DFT results

Formula, Symmetry, Case, Functional, Remark, Result, experiment
CCr2Fe2, "P4/mmm, tetragonal", +1% uniaxial strain along [001], LDA, doubtful, theoretical E_gap 0.00 eV, -
SbGaN2, P-4m2, -, RPBE, -, DOS near E_F (about ±0.2 eV) 0.380 states/eV per atom; Fermi velocity averaged over the Fermi surface 4.178 10⁵ m/s, -
Cl4PbSn, -, "nanosheet, on the lattice of PbSnBr4", HSE06@PBE, -, theoretical E_gap 3.31 eV, -
ZnGeSn2N4, I-4, -0.8% biaxial strain in the (001) plane, PBEsol, -, theoretical E_gap 0.00 eV, -
SnGa4Te7, P-3m1, -, PBE+D3, -, DOS near E_F (about ±0.4 eV) 0.428 states/eV per atom, -
FeLa2O4, "Cmce, orthorhombic", -, PBE+U, -, unit-cell edge length a 5.505 angstrom; b 12.51 angstrom; unit-cell edge length c 5.901 angstrom, -
ordered Hf0.5Ti0.5N, "P4/mmm, tetragonal", -, PET-OMat-S (machine-learned potential), -, second-order elastic constant C44 111.7 GPa; isotropic Poisson ratio (VRH) 0.271; longitudinal sound velocity v_l (polycrystalline) 6.772 km/s; shear sound speed (polycrystalline) 3.795 km/s; Θ_D (elastic) 569.3 K, -
InPS4, "I-4, tetragonal", -, PBE0@PBE, -, theoretical minimum direct energy gap 4.268 eV, band gap 3.44 eV
LuSc5Ta2O14, C2, +2.4% biaxial strain in the (001) plane, PBEsol, -, electron band mass 1.54 mₑ, -
SrB6, Pm-3m, on the lattice of LaB6, r2SCAN, -, average nearest-neighbour interatomic distance 1.879 angstrom; average nearest-neighbor distance at the 24-coordinate Sr site 3.054 angstrom, -
Co2SbTm5, "I4/mcm, tetragonal", -, PBE, -, unit-cell edge length a 7.455 angstrom; unit-cell edge length c 13.41 angstrom, -
Al2O6SrZr, "P4/mmm, tetragonal", -, SevenNet-0 (machine-learned potential), -, cell volume per atom 10.4 Å³ per atom, -
AlCuIr, "Pmmm, orthorhombic", -, PBEsol, -, shear sound speed (polycrystalline) 2.516 km/s; Θ_D (elastic) 332.9 K, -
O4SiTi, "Cmmm, orthorhombic", -2.25% biaxial strain in the (010) plane, PBEsol, -, E_strained − E_unstrained 24.49 meV/atom; average in-plane stress (tensile positive) -19.52 GPa, -
AuCs2O6Pt, "Fm-3m, cubic", -, SevenNet-l3i5 (machine-learned potential), -, enthalpy of formation -0.23 eV per atom, -
ordered CdS0.4Se0.4Te0.2, "I-4m2, tetragonal", -1.5% uniaxial strain along [001], r2SCANh, -, theoretical E_gap 1.55 eV, -
BiLi, "P4/mmm, tetragonal", "+2.4% uniaxial strain along [100], other dimensions held", PBEsol, -, DOS near E_F (about ±0.2 eV) 0.332 states/eV per atom; Fermi velocity averaged over the Fermi surface 13.30 10⁵ m/s, -
C2HfNb, "P4/mmm, tetragonal", -, r2SCAN, -, cell volume per atom 11.8 Å³ per atom, -
δ′-NNb, -, -1% biaxial strain in the (10-10) plane, PBE, -, DOS near E_F (about ±0.2 eV) 0.197 states/eV per atom; Fermi velocity averaged over the Fermi surface 4.943 10⁵ m/s, -
ordered Ta0.5Nb0.5Ru3, "P4/mmm, tetragonal", "+1.6% biaxial strain in the (001) plane, other dimensions held", LDA, -, DOS near E_F (about ±0.2 eV) 1.159 states/eV per atom; average in-plane stress (tensile positive) 10.13 GPa, -
Ag4AuPdSn2, "Pm, monoclinic", -, PW91, -, DOS near E_F (about ±0.2 eV) 0.310 states/eV per atom, -
ordered Mg0.25Zn0.75O, "Pmm2, orthorhombic", -1.6% uniaxial strain along [100], PBE, -, unit-cell edge length a 3.221 angstrom; b 6.514 angstrom; unit-cell edge length c 4.661 angstrom; ρ 4.830 g/cm^3; average nearest-neighbour interatomic distance 1.990 angstrom; minimum first-shell coordination distance d_min of Zn 1.994 angstrom, -
InO6ScZn3, "R3m, rhombohedral", +3% uniaxial strain along [11-20], PBEsol, -, theoretical E_gap 0.97 eV, -
ordered SnGe1.5Si0.5N4, "Cm, monoclinic", -2.4% uniaxial strain along [001], HSE06@PBE, -, theoretical E_gap 2.47 eV, -